Calculated properties

crystal & symmetry & system & theory & mean atomic volume [Å^3/atom] & measured \\
\hline
ScTaGe & P4/nmm & - & r2SCAN+rVV10 & 18.8 & - \\
Ni3Sn & P63/mmc & - & GGA-PBEsol & 12.4 & volume 12.89 Å³/atom (diffraction) \\
AuPd$_3$Ca$_2$ & R-3m & - & r²SCAN & 19.4 & - \\
CuK$_2$P & Cmcm & - & HSE & 26.6 & - \\
In2Se5 & C2/c & - & HSE06+D3 & 26.1 & - \\
ScLuN$_2$ & R-3m & - & HSE & 12.4 & - \\
ZnBa$_3$ON$_2$ & P4/mmm & - & r²SCAN & 22.4 & - \\
IrBiSe & P2$_1$3 & - & r2SCAN+rVV10 & 21.0 & - \\
BiLaSr & I4/mmm & - & r²SCAN & 36.8 & - \\
YGa2 & P6/mmm & - & GGA-PBEsol & 20.2 & volume 21.10 Å³/atom (diffraction) \\
Rb3Ta(O2)4 & I-42m & - & GGA-PBEsol & 16.6 & volume 16.76 Å³/atom (diffraction) \\
PbZnBa & P6$_3$/mmc & - & vdW-DF3-opt2 & 32.5 & volume 32.34 Å³/atom (diffraction) \\
sodium hexathiohypodiphosphate & C2/m & - & HSE & 23.1 & - \\
SnNb$_2$ & I4/mmm & - & r²SCAN & 19.1 & - \\
bismuth selenochloride & Pnma & - & HSE06+D3 & 26.4 & - \\
In$_7$Cd & Fm-3m & - & r²SCAN & 25.8 & - \\
Mg2Ni3O8 & C2/m & no spin & r2SCAN+U & 10.2 & - \\
Mg2NbN2 & P-3m1 & - & r2SCAN+rVV10 & 12.5 & - \\
Y4BiSe2 & Cmcm & - & r²SCAN & 27.2 & - \\
LuVO3 & Pnma & - & r²SCAN & 10.9 & - \\
Hg$_5$Se$_4$S & R3m & - & r²SCAN & 28.8 & - \\
OsCa$_2$NaO$_6$ & P2$_1$ & - & r²SCAN & 12.7 & - \\
Ca$_5$B$_3$O$_9$F & Cm & - & r2SCANh & 12.5 & volume 12.59 Å³/atom (diffraction) \\
cadmium cyanamide & R-3m & - & r²SCAN & 13.2 & volume 13.10 Å³/atom (diffraction) \\